rock-salt CsF (space group Fm-3m), +2.25% biaxial strain in the (001) plane
functional: WC
computed smallest direct gap: 5.560 eV

Be<sub>3</sub>CdSeTe<sub>3</sub> (space group Amm2)
functional: evGW0@r2SCAN
computed smallest direct gap: 3.076 eV

CsCdBiCl6 (space group P312)
functional: DD-r2SCANH
computed smallest direct gap: 6.747 eV

GaGe<sub>2</sub>S<sub>4</sub>ScSe (space group Cm), cell parameters taken from ScGe<sub>2</sub>SbSeS<sub>4</sub>
functional: HSE06
computed smallest direct gap: 1.409 eV

CuInS<sub>4</sub>Sn (space group I-4)
functional: HSE06
computed smallest direct gap: 1.862 eV
observed: CuInS4Sn (I-4): band gap 1.4 eV (nanostructure, UV-vis absorption)

BiLiS<sub>2</sub> (space group R-3m), -1.5% biaxial strain parallel to (0001)
functional: evGW@r2SCAN
computed smallest direct gap: 2.320 eV

Cu<sub>2</sub>GaInSe<sub>4</sub> (space group I-4), ε_[110] = +1%, uniaxial
functional: HSE06
computed smallest direct gap: 1.074 eV

O<sub>5</sub>SbTa (space group P4/nmm)
functional: HSE06
computed smallest direct gap: 4.450 eV

Al<sub>2</sub>N<sub>5</sub>Sc<sub>3</sub> (space group I4/mmm)
functional: B3PW91
computed smallest direct gap: 1.749 eV

F<sub>6</sub>LaRh (space group R-3)
functional: HISS
computed smallest direct gap: 5.882 eV

Ag<sub>2</sub>GeS<sub>2</sub>Te (space group Imm2)
functional: revPBE0
computed smallest direct gap: 1.668 eV

F<sub>6</sub>HgMgNa<sub>2</sub> (space group R3)
functional: PBEsol
computed smallest direct gap: 3.027 eV